1. ZnTe (F-43m), (110) surface, 8.7 Å film: PBE0@PBE ionization energy 6.1 eV; vs experimental value: ionisation energy = 5.75 eV ((110) face)
2. beta-strontium disilicide: r2SCAN a-axis lattice constant 4.451 Å, lattice constant c 13.80 Å; vs experimental value: a = 4.438, c = 13.83 Å (α-ThSi2 type)
3. CoNi2Si6 (P-3m1), neutral Si-on-Ni antisite, 36-atom cell: PBEsol DOS within ~0.4 eV of EF 0.263 states/eV per atom
4. cristobalite-type BAsO4 (I-4), neutral B vacancy, 30-atom cell: PBE0@PBE computed largest energy gap near the Fermi level 4.127 eV, computed HOMO-LUMO energy gap ΔEHL 4.127 eV, total magnetization of the cell 1 Bohr magnetons, max. atomic spin moment ms 0.287 Bohr magnetons
5. In2TeS (Pmn21): PBEsol cell volume per atom 27 Å^3/atom
6. titanium orthosilicate (P2, monoclinic), neutral missing Ti atom (v_Ti) (site 2 of 3), 36-atom cell, μi = μi(pure element): SevenNet-0 (machine-learned potential) formation enthalpy 14.6 eV
7. MoW2S6, neutral S-on-Mo antisite (S_Mo) in a sheet, 36-atom cell, μi = μi(pure element): r2SCAN formation enthalpy 6.5 eV
8. LuNi2Ge2 (I4/mmm, tetragonal), (100) slab, t_film = 6.0 Å: r2SCAN work function 4.4 eV
9. lanthanum aluminate (I4/mcm, tetragonal), (100) slab, t_film = 10.8 Å: PBE+D3(BJ) EA 2.4 eV
10. KRb2AgCr2O8 (P-3m1, trigonal): PBE+U (remark: doubtful) conduction-band effective mass 5.13 mₑ
11. scandium aluminate (R3c, rhombohedral), (11-20) slab, t_film = 7.7 Å: r2SCAN+D3(BJ) ionization energy 6.8 eV
12. ordered InTe0.5Se0.5 (R3m, rhombohedral), sheet, 1-layer: r2SCAN+D3(BJ) computed smallest direct gap 1.596 eV